Simulation summary

With DFT-PBE, we obtain for ordered In₀.₄Ga₀.₆P (space group #44) a V/N of 23.0 A^3/atom.
With DFT (LDA), we obtain for 1T-HfSe₂ a V/N of 22.9 A^3/atom.
With revPBE, we obtain for Br2 Cs1 I2 Rb3 (space group #107) a V/N of 46.7 A^3/atom.
As measured, Mn3Pt (Pm-3m) has a volume of 14.08 Å³/atom (diffraction). Calculations on Mn3Pt (space group P63/mmc) with DFT-PBEsol yield a V/N of 11.5 A^3/atom.
With DFT-PBEsol, we obtain for Bi2Sb2SeTe5 (space group Cm) a V/N of 31.9 A^3/atom.
With DFT-PBE, we obtain for ordered KCl₀.₅Br₀.₅ (space group #166) a V/N of 34.6 A^3/atom.
With DFT-PBEsol, we obtain for Ga1 In5 N6 (space group #115) a V/N of 14.8 A^3/atom.
With EAM (force field), we obtain for Ag1 Al5 (space group #12) a V/N of 16.6 A^3/atom.
Calculations on Pd1 Si2 Ti1 (space group #11) with DFT-PBEsol yield a V/N of 14.7 A^3/atom.
With DFT (r2SCAN), we obtain for Hg2 Pd3 Pt1 Te6 (space group #12) a V/N of 25.3 A^3/atom.
With DFT (r2SCAN), we obtain for Ag6 As1 Ca6 P4 Sb1 (space group #174) a V/N of 21.0 A^3/atom.
With PET-OMat-S+D3(BJ) (machine-learned potential), we obtain for S1 Se5 Sn3 (space group #146) a V/N of 25.3 A^3/atom.
With WC, we obtain for Al3 Co1 Ru2 (space group #164) a V/N of 12.7 A^3/atom.
Calculations on Au6 In1 Sn1 (space group #123) with DFT-PBEsol yield a V/N of 18.2 A^3/atom.
With MACE-MPA-0 (machine-learned potential), we obtain for C3 N1 Ta2 V2 (space group #42) a V/N of 10.4 A^3/atom.
In experiments on Ni2 Se2 Tl1 (I4/mmm), the volume is 20.04 Å³/atom (diffraction). With MACE-MPA-0 (machine-learned potential), we obtain for Ni2 Se2 Tl1 (space group #139) a V/N of 20.2 A^3/atom.